Calculated properties

Compound	Space group	expt.	Method	Result
rhombohedral SiAsH	R3m	-	HSE06+D3	ω_max(Γ) in HSE06 without LO-TO splitting 2228 cm-1; fraction of the total IR intensity in the strongest line (HSE06) 74 %; HSE06 integrated intensity of the strongest infrared band 1032 km/mol per formula unit; total IR intensity per unit volume (HSE06) 25.87 km/mol per Å³; strongest IR-active phonon frequency from the HSE06 hybrid functional 607 cm-1
rock-salt ScN	Fm-3m	ScN (Fm-3m): highest zone-centre phonon = 340.7 cm⁻¹ (film, spectroscopic ellipsometry)	HSE06	ω_max(Γ) in HSE06 without LO-TO splitting 308 cm-1; HSE06 integrated intensity of the strongest infrared band 4326 km/mol per formula unit; total IR intensity per unit volume (HSE06) 191.31 km/mol per Å³; fraction of the total IR intensity in the strongest line (HSE06) 100 %; strongest IR-active phonon frequency from the HSE06 hybrid functional 308 cm-1
rhombohedral ZnNi3F8	R-3	-	HSE06	ω_max(Γ) in HSE06 without LO-TO splitting 452 cm-1; HSE06 integrated intensity of the strongest infrared band 1116 km/mol per formula unit; total IR intensity per unit volume (HSE06) 21.44 km/mol per Å³; fraction of the total IR intensity in the strongest line (HSE06) 42 %; strongest IR-active phonon frequency from the HSE06 hybrid functional 338 cm-1
Sr4La4Al6WSiO24	Cmmm	-	HSE06	ω_max(Γ) in HSE06 without LO-TO splitting 930 cm-1